[r²SCAN] GdNi2P2 [I4/mmm]: ρ = 7.91 g/cm³, decomposition energy ΔEd (compound minus competing phases) = -15 meV/atom, E_coh per atom = 5.09 eV/atom, electronic density of states at the Fermi level N(EF) = 0.31 per eV per atom
[HSE06+D3] Na2InAlS4 [I-4]: total magnetic moment per atom = 0.00 μ_B/atom
[r²SCAN] TlSc4Se3 [P63/mmc], (10-13) surface plane: surface formation energy = 0.91 J/m2
[r2SCANh] Mg7Hg8GeSi16As32 [I-4]: theoretical band gap = 0.58 eV
[r²SCAN] DyAl3C3 [P63/mmc] (remark: 4f moments left out): total magnetic moment per atom = 0.00 μ_B/atom
[r²SCAN] Sc6FeSb2 [P-62m]: V/N = 22.2 Å³/atom [measured: volume 21.81 Å³/atom (diffraction)]
[HSE] Na2CdSiO4 [Pc]: theoretical direct gap Eg^dir = 4.27 eV, theoretical band gap with SOC = 4.18 eV
[r2SCAN+rVV10] BiIn2Te3 [Immm], (105) surface: surface formation energy = 0.38 J/m2
[r²SCAN] Sr3WO6 [P21/c]: shear modulus G = 54 GPa, Young's modulus = 140 GPa
[r2SCAN+D4] CdMoTeO6 [P-421m]: static dielectric constant = 24.2
[r2SCAN+rVV10] CaSm16Zn7Sb32 [I-42m]: V/N = 27.3 Å³/atom
[r²SCAN] SrIn3 [P63/mmc], (30-31) surface plane (remark: perhaps lowered by a distortion): surface formation energy = 0.57 J/m2
[r²SCAN] full-Heusler YPd2Bi: ρ = 10.36 g/cm³, decomposition energy ΔEd (compound minus competing phases) = 107 meV/atom, E_coh per atom = 4.41 eV/atom, electronic density of states at the Fermi level N(EF) = 0.27 per eV per atom
[HSE06+D3] RuW7S16 [Cm]: ΔEf = -0.80 eV/atom
[r²SCAN] Ca12(SO)(O2)5F12 [P1]: ρ = 3.13 g/cm³, decomposition energy ΔEd (compound minus competing phases) = 268 meV/atom, E_coh per atom = 5.09 eV/atom
[PBE0] orthorhombic perovskite CaTiO3: theoretical direct gap Eg^dir = 4.68 eV, ρ = 4.08 g/cm³, decomposition energy ΔEd (compound minus competing phases) = -18 meV/atom [measured: smallest direct gap 3.5 eV (orthorhombic perovskite, Gamma-Gamma, approximate), density 4.1 g/cm³ (293 K)]
[r²SCAN] ScHfRh2 [Fm-3m], (111) surface: surface formation energy = 1.80 J/m2
[the study of a defect (r2SCAN, against HSE06's band edges)] Ca4Ta6O19 [I23], molybdenum-for-tantalum substitution (Mo_Ta): defect formation energy E_f (EF at midgap, most favorable chemical potentials) = -0.25 eV
[r²SCAN] MgHf2Ni9 [R-3m]: theoretical band gap = 0.00 eV
[r2SCANh] SrAs2 [P21/m]: ΔEf = -0.91 eV/atom
[the study of a defect (r2SCAN, along one configuration coordinate)] Ba2V2O7 [P-1], As on O's site: defect luminescence FWHM at 300 K = 0.56 eV, total Huang-Rhys (HR) factor of the defect centre = 13.6
[r²SCAN] InGaN2 [Pna21]: bulk modulus B0 = 166 GPa
[r²SCAN] Ag3GeTe4 [Pm-3m], (100) surface plane (remark: on the AgGeTe2 side of (100), next to Ge and Te): dissociative chemisorption energy of H2 with fragments on neighbouring sites at the r²SCAN level = 0.51 eV
[r²SCAN] Ca2Rh2Sb [C2/c]: average formation energy E_f for a vacancy set = 1.71 eV
[derived from HSE06, and from the study of self-trapping (r2SCAN, with the carrier's self-interaction removed), with any spin-orbit correction] LiAsO3 [R3c]: theoretical conduction band minimum relative to the small hole polaron level, with any spin-orbit correction to Eg = 1.88 eV
[r²SCAN] Mn4Co5Ga [R-3m]: ΔEf = -0.16 eV/atom
[r²SCAN] Ti3CO2 [Fddd], (102) surface plane: workfunction = 2.96 eV
[r²SCAN] DyPdSn [Pnma]: bulk modulus B0 = 102 GPa
[r2SCAN+rVV10] tetragonal TlInSe2 [I4/mcm], (110) surface (remark: about 1.2 eV more on a face of like energy): CBM depth below vacuum (semi-local functional) = 3.54 eV, ionisation potential from a semi-local functional = 4.45 eV
[r2SCANh] CaMg8Hg3Zn4S16 [I-4m2]: ΔEf = -1.26 eV/atom
[r²SCAN] Zr2C [R-3m]: V/N = 17.3 Å³/atom
[r²SCAN] Li2Cd3O4 [R-3m], (10-17) surface, against: water: ionisation potential from a semi-local functional = 4.77 eV, CBM depth below vacuum (semi-local functional) = 3.65 eV